Calculated properties

crystal; space group; theory; lattice constant a [Å]; lattice constant c [Å]; experimental value
La5AgPb3; P6_3/mcm; r2SCAN; 9.847; 6.995; a = 9.774, c = 6.89 Å (powder X-ray diffraction)